{"compound": "WCo", "space_group": "Pm-3m, #221", "method": "SevenNet-0 (machine-learned potential)", "remark": "not the ground state", "volume [Å³/atom]": 14}
{"compound": "caesium hexafluoroplatinate(IV)", "space_group": "P-3m1, #164", "method": "r²SCAN", "volume [Å³/atom]": 19}
{"compound": "Fr3K2AgSbP", "space_group": "R3m, #160", "method": "PET-MAD-S 1.6 (machine-learned potential)", "volume [Å³/atom]": 39}
{"compound": "SrCu2Se4", "space_group": "I41/a, #88", "method": "MACE-MPA-0 (machine-learned potential)", "volume [Å³/atom]": 25}
{"compound": "Si3Ge5O16", "space_group": "P1, #1", "system": "at 6 GPa", "method": "PBEsol", "volume [Å³/atom]": 12}
{"compound": "Hg5Se4Te", "space_group": "R3m, #160", "method": "r²SCAN", "volume [Å³/atom]": 31}
{"compound": "Ni3Sn-type Mn3Sn", "system": "at 2 GPa", "method": "r²SCAN", "volume [Å³/atom]": 16, "experiment": "Mn3Sn (P63/mmc) at ambient pressure: volume = 15.77 Å³/atom (diffraction)"}
{"compound": "PbCdSTe", "space_group": "I-4m2", "method": "SevenNet-l3i5 (machine-learned potential)", "volume [Å³/atom]": 28}
{"compound": "RhPt5Ag4", "space_group": "P4/mmm", "method": "HSE06", "volume [Å³/atom]": 16}
{"compound": "Na2LaScTe4", "space_group": "P2/m, #10", "method": "r²SCAN", "volume [Å³/atom]": 32}
{"compound": "SrCu6F8", "space_group": "R-3, #148", "system": "+1.5% biaxial strain in the (0001) plane", "method": "MACE-MPA-0 (machine-learned potential)", "volume [Å³/atom]": 13}
{"compound": "Mg4ZnSeTe4", "space_group": "Cm, #8", "system": "+1.5% biaxial strain in the (001) plane", "method": "HSE06", "volume [Å³/atom]": 32}
{"compound": "HfPdSi", "space_group": "Pnma, #62", "system": "-1.5% biaxial strain in the (001) plane", "method": "PET-MAD-S 1.6 (machine-learned potential)", "volume [Å³/atom]": 16, "experiment": "unstrained HfPdSi (Pnma): volume = 16.05 Å³/atom (diffraction)"}
{"compound": "Mn4Fe2PbSi", "space_group": "P-4m2", "method": "SevenNet-l3i5 (machine-learned potential)", "remark": "doubtful: it relaxed to a cell whose proportions differ from the given one's by over 8%", "volume [Å³/atom]": 13}
{"compound": "Hf3InP", "space_group": "Cmcm", "method": "HSE06", "volume [Å³/atom]": 21}
{"compound": "RuFe2AlC", "space_group": "P4/mmm, #123", "system": "spins parallel", "method": "r²SCAN", "remark": "doubtful", "volume [Å³/atom]": 12}
{"compound": "LiZnCdGaSe4", "space_group": "I-4, #82", "system": "+0.75% biaxial strain in the (110) plane", "method": "PBEsol", "volume [Å³/atom]": 24}
{"compound": "WTiTe4", "space_group": "Cm, #8", "method": "r2SCAN+rVV10", "volume [Å³/atom]": 26}
{"compound": "RuRhFe2P4", "space_group": "Pm", "method": "r²SCAN", "volume [Å³/atom]": 12}
{"compound": "Sc3S4", "space_group": "C2/m, #12", "system": "-2.25% biaxial strain in the (010) plane", "method": "PET-OMat-S (machine-learned potential)", "volume [Å³/atom]": 20}
{"compound": "MgHg3Se4", "space_group": "Pc", "method": "r²SCAN", "volume [Å³/atom]": 29}
{"compound": "NbMoTe4", "space_group": "Amm2, #38", "system": "+0.8% uniaxial strain along [100]", "method": "rev-vdW-DF2", "volume [Å³/atom]": 26}
{"compound": "InLaPd2", "space_group": "R-3m, #166", "method": "r²SCAN", "volume [Å³/atom]": 22, "experiment": "InLaPd2 (P63/mmc): volume = 21.84 Å³/atom (293 K, diffraction)"}
{"compound": "caesium hexafluorocobaltate(IV)", "space_group": "Fm-3m, #225", "method": "r²SCAN", "volume [Å³/atom]": 20, "experiment": "volume = 19.68 Å³/atom (diffraction)"}
{"compound": "TiPdSi2", "space_group": "P4/mmm, #123", "system": "+1% biaxial strain in the (001) plane", "method": "PBEsol", "volume [Å³/atom]": 14}
{"compound": "ZrTa3O6", "space_group": "R-3", "method": "r²SCAN", "volume [Å³/atom]": 14}
{"compound": "In2Al2P3Sb", "space_group": "Cm", "method": "PBEsol", "volume [Å³/atom]": 25}
{"compound": "γ-Au9In4", "system": "-1.5% biaxial strain in the (001) plane", "method": "PBEsol", "volume [Å³/atom]": 18, "experiment": "unstrained Au9In4 (P-43m): volume = 18.34 Å³/atom (diffraction)"}
{"compound": "rhombohedral BiAlO3", "space_group": "R3c, #161", "method": "PBEsol", "volume [Å³/atom]": 11}
{"compound": "LuFeGe2", "space_group": "Cmcm, #63", "system": "-4.5% biaxial strain in the (001) plane", "method": "PBEsol", "volume [Å³/atom]": 16}
{"compound": "PbCuAsS4", "space_group": "I-4, #82", "system": "I-4 order with 33% unlike pairs", "method": "r²SCAN", "volume [Å³/atom]": 24}
{"compound": "Pb2RuTaO6", "space_group": "P4/mmm", "system": "-2% biaxial strain in the (110) plane", "method": "PBEsol", "volume [Å³/atom]": 12}